Simulation summary

| Compound | Symmetry | Case | Method | Remark | Result | observed |
|---|---|---|---|---|---|---|
| Na₃Cu₂AuO₆ | C2/m | - | r2SCAN+U | - | ΔH_f -1.06 eV/atom | - |
| NiGe₂ (nickel digermanide) | Fm-3m | - | DFT-r2SCAN | - | net magnetization 0.00 μB per atom | - |
| SrBiGaTiO₆ | Pm | - | DFT-HSE06 | - | calculated E_g 4.10 eV | - |
| Ca₅SnSi₂O₈I₄ | P1 | - | DFT-r2SCAN | - | dn_avg/dP 19.88 10⁻³ per GPa; largest stress-optical coefficient 13.19 per TPa; maximum acousto-optical figure of merit n⁶p²/(ρv³) for longitudinal sound waves 21.19 10⁻¹⁵ s³/kg; maximum Brillouin figure of merit n⁷p²/(ρv) 408.2 10⁻⁹ m² s/kg | - |
| CrO₂ (chromium dioxide) | Pbcn | - | a learned potential, quasi-harmonic to first order, on a structure that the potential relaxed and DFT didn't | - | axial thermal expansivity (1/c)(dc/dT) at 300 K from an ML potential 2.1 10⁻⁶/K | CrO2 (tetragonal, P42/mnm): linear thermal expansion coefficient -14.9 10⁻⁶/K (along c, 298 K) |
| Fe3Ni | R-3m | - | DFT-r2SCAN | - | volumetric mass density 8.16 g/cc; energy above the convex hull of competing phases 20 meV/atom; atomisation energy per atom 4.71 eV/atom; electronic DOS g(E_F) 0.52 per eV per atom | - |
| MnO₂ (manganese dioxide) | Pbcn | (1 1 0) facet | DFT-r2SCAN | - | γ_surf 1.16 J m-2 | - |
| KMoF7 | R3 | - | r2SCAN+rVV10 | - | volumetric mass density 3.72 g/cc; energy above the convex hull of competing phases -16 meV/atom; atomisation energy per atom 4.33 eV/atom | - |
| Zr₆MnFeCo₉ZnSn₆ | P1 | - | DFT-r2SCAN | - | atomic volume 17.0 Å3/atom | - |
| Li₂O₂ (lithium peroxide) | R3m | - | DFT-HSE06 | - | calculated E_g 4.07 eV | Li2O2 (P63/mmc): optical gap 3.0 eV (powder, 295 K, UV/Vis diffuse reflectance) |
| MgInN2 | I-42d | - | G0W0 from r2SCAN | - | reduction in band dispersion at E_F by G₀W₀ corrections to r²SCAN 9 %; width of the occupied bands in r²SCAN-based single-shot GW 5.28 eV; G_0W_0(r²SCAN) QP spectral weight Z at the Fermi energy 0.53 | - |
| BaAlON | Pbca | - | r2SCAN+rVV10 | - | net magnetization 0.00 μB per atom | - |
| ZnGa₂SiN₄ | I-42m | - | r2SCAN+rVV10 | - | compression modulus 211 GPa | - |
| PtHg | P4/mmm | - | DFT-r2SCAN | - | line resistivity at 8 nm linewidth and 300 K (square cross-section, r2SCAN) 15.6 μΩ-cm | - |
| (NO)(SO₃F) | P1 | - | DFT-HSE06 | - | calculated E_g 3.39 eV | - |
| BiInO₃ (bismuth indate) | Pnma | - | r2SCANh | - | ΔH_f -1.50 eV/atom | - |
| MgFeP2O7 | P-1 | - | r2SCAN+U | - | largest atom-resolved magnetic moment 3.39 μB; magnetisation μ_0M 0.00 T; magnetic energy difference ΔE = E_other − E_FM (lowest-energy other order) -3 meV per magnetic atom | - |
| Cu₂CdGeO₄ | P2/m | - | r2SCAN with independent particles and HSE06's gap, where absorption reaches 1 per μm | by direct transitions alone, 1.05 eV above the indirect gap | photon energy at α = 1 × 10⁴ cm⁻¹ 2.92 eV | - |
| AgAl₃As₂Se₂ | P-4m2 | - | DFT-HSE06 | - | calculated direct band gap 2.08 eV; calculated band-gap energy (incl. SOC) 2.01 eV | - |
| Y4C3 | I-43d | - | r2SCAN+rVV10 | - | calculated E_g 0.73 eV | - |
| ScZrN2 | I41/amd | - | DFT-r2SCAN | - | net magnetization 0.00 μB per atom | - |
| UWO6 | R-3 | - | r2SCAN+U | - | rigidity modulus 47 GPa; elastic modulus (E) 96 GPa | - |
| Fe₅Al₃ | Im-3m | - | DFT-r2SCAN | - | volumetric mass density 5.99 g/cc; energy above the convex hull of competing phases 101 meV/atom; atomisation energy per atom 4.39 eV/atom; electronic DOS g(E_F) 0.78 per eV per atom | - |
| AlGe₈Sb | Pmn2₁ | - | r2SCAN+rVV10 | - | ΔH_f -0.02 eV/atom | - |